Crystal  Symmetry  measured  Method  E$_{f}$ [eV atom⁻¹]
monoclinic Na$_{2}$ZrO$_{3}$ (sodium zirconium oxide)  C2/m, monoclinic  Na2ZrO3 (C2/c): formation enthalpy -1686 kJ/mol (powder, 298.15 K, hydrofluoric-acid solution calorimetry)  DFT-r2SCAN  -2.81
orthorhombic Rh$_{2}$Sn  Pnma, orthorhombic  -  DFT-r2SCAN  -0.37
orthorhombic Na$_{2}$CuP  Cmcm, orthorhombic  -  r2SCAN+rVV10  -0.45
orthorhombic BeB$_{2}$C$_{2}$  Pmmn, orthorhombic  -  DFT-HSE06  -0.13
tetragonal LaCuGa$_{3}$  I4mm, tetragonal  -  DFT-r2SCAN  -0.61
tetragonal RbCu$_{4}$Se$_{3}$  P4/mmm, tetragonal  -  DFT-r2SCAN  -0.45
orthorhombic ScWSi  Pnma, orthorhombic  -  r2SCAN+rVV10  -0.58
tetragonal CaMg$_{8}$Be$_{7}$Te$_{16}$  I-4, tetragonal  -  HSEsol  -0.77
orthorhombic La$_{4}$O$_{4}$S$_{3}$  Amm2, orthorhombic  -  r2SCAN+rVV10  -3.19
monoclinic Ca$_{4}$PdCu$_{3}$  Pm, monoclinic  -  DFT-r2SCAN  -0.27
Ba3Ga2N4  Pnna  -  DFT-r2SCAN  -0.72
monoclinic RaBe(AsO$_{4}$)F  Cc, monoclinic  -  r2SCAN+rVV10  -2.68